PBEsol predicts that Ca5Ga2As6 (space group Pbam) (at 0.5 GPa) has a mean atomic volume of 23 A^3/atom. When Ca5Ga2As6 (Pbam) at ambient pressure is measured, the volume is 23.90 Å³/atom (diffraction). PET-OMat-S (machine-learned potential) gives AgCuCl$_{2}$ (space group #156) (biaxially strained by +2.4% in the (0001) plane) a mean atomic volume of 23 A^3/atom. PET-OMAD-S (machine-learned potential) predicts that luzonite Al$_{0.25}$Ga$_{0.75}$As has a mean atomic volume of 23 A^3/atom. PET-OMAD-S+D3(BJ) (machine-learned potential) gives GaAl$_{2}$As$_{3}$ (space group #44) (at 6 gigapascals) a mean atomic volume of 21 A^3/atom. PBE+D3(BJ) predicts that ZrTe$_{2}$ (space group #164) (biaxially strained by +3% in the (0001) plane) has a mean atomic volume of 30 A^3/atom. PBE predicts that Hg$_{4}$S$_{2}$SeTe (space group #156) (P3m1 atomic arrangement with 30% mixed pairs) has a mean atomic volume of 30 A^3/atom. PBE gives Ag$_{3}$Au$_{5}$ (space group #139) (biaxially strained by -1% in the (110) plane) a mean atomic volume of 18 A^3/atom. MACE-MPA-0 (machine-learned potential) predicts that HfSi (space group Cmmm) has a mean atomic volume of 18 A^3/atom. Experiment gives HfSi (Pnma) a volume of 16.97 Å³/atom (diffraction). r²SCAN predicts that PtCuAsS2 (space group Cmc21) (+2.4% uniaxial strain along [010]) has a mean atomic volume of 18 A^3/atom. Experiment gives unstrained PtCuAsS2 (Cmc21) a volume of 17.45 Å³/atom (diffraction). SevenNet-l3i5 (machine-learned potential) predicts that Ti$_{3}$Mo$_{3}$C$_{4}$Si$_{2}$ (space group #156) has a mean atomic volume of 12 A^3/atom. PBE gives La$_{2}$YAl$_{3}$O$_{9}$ (space group #123) a mean atomic volume of 11 A^3/atom. PET-OMat-S (machine-learned potential) gives ordered W$_{0.5}$Mo$_{0.5}$Co$_{3}$ (space group #187) (at 10 gigapascals) a mean atomic volume of 11 A^3/atom. PBEsol predicts that MnFeCo$_{3}$Ni$_{3}$ (space group #115) has a mean atomic volume of 11 A^3/atom. AM05 predicts that HfSnO4 (space group P-4m2) (at 20 GPa) has a mean atomic volume of 10 A^3/atom. PET-OMat-S (machine-learned potential) gives Y$_{2}$AlSi$_{2}$ (space group #71) (biaxially strained by -0.75% in the (001) plane) a mean atomic volume of 20 A^3/atom. When unstrained Y2AlSi2 (Immm) is measured, the volume is 20.17 Å³/atom (diffraction). PBE gives Be$_{2}$LaN$_{2}$Cl (space group #187) a mean atomic volume of 13 A^3/atom. PET-OMat-S (machine-learned potential) gives NdC3O6H3 (space group R3m) a mean atomic volume of 11 A^3/atom. In experiments on it, the volume is 10.12 Å³/atom (296 K, diffraction). PBEsol predicts that Hf$_{3}$SiO$_{8}$ (space group #12) has a mean atomic volume of 11 A^3/atom. PBE predicts that Sn$_{2}$ZrTiO$_{6}$ (space group #99) has a mean atomic volume of 14 A^3/atom. PBE predicts that Cd3N (space group P6322) has a mean atomic volume of 19 A^3/atom. PBEsol gives CuInGeSe$_{4}$ (space group #82) a mean atomic volume of 25 A^3/atom. PBE predicts that Na$_{2}$Bi$_{2}$S$_{3}$Se (space group #44) (uniaxial [001] strain of -0.8%) has a mean atomic volume of 25 A^3/atom. LDA gives MgCdZn$_{2}$O$_{4}$ (space group #156) (at 8 gigapascals) a mean atomic volume of 12 A^3/atom. LDA gives ordered Na$_{0.75}$Li$_{0.25}$S (space group #164) (biaxially strained by +1.2% in the (0001) plane) a mean atomic volume of 20 A^3/atom. PBE gives FeSb$_{3}$ skutterudite (uniaxial [111] strain of -2.4%) a mean atomic volume of 24 A^3/atom. PET-OMat-S (machine-learned potential) predicts that Cu$_{5}$NiSn$_{2}$ (space group #38) (at 2.5 gigapascals) has a mean atomic volume of 14 A^3/atom. PET-OMat-S (machine-learned potential) gives ordered Cd$_{0.5}$Zn$_{0.5}$Te (space group #186) a mean atomic volume of 33 A^3/atom. PET-OMat-S (machine-learned potential) gives MgZn$_{7}$S$_{6}$Se$_{2}$ (space group #156) a mean atomic volume of 21 A^3/atom. PBE gives Mo$_{2}$C (space group #162) a mean atomic volume of 13 A^3/atom. EAM (force field) gives PdAuAg$_{6}$ (space group #123) a mean atomic volume of 17 A^3/atom. optB88-vdW predicts that CuSbS2 (space group R3m) has a mean atomic volume of 23 A^3/atom. Measurements on CuSbS2 (Pnma) find a volume of 20.69 Å³/atom (diffraction). revPBE+D3(BJ) predicts that theta-Al$_{2}$O$_{3}$ (biaxially strained by -2% in the (001) plane) has a mean atomic volume of 9 A^3/atom. Experiment gives unstrained Al2O3 (C2/m) a volume of 9.37 Å³/atom (diffraction).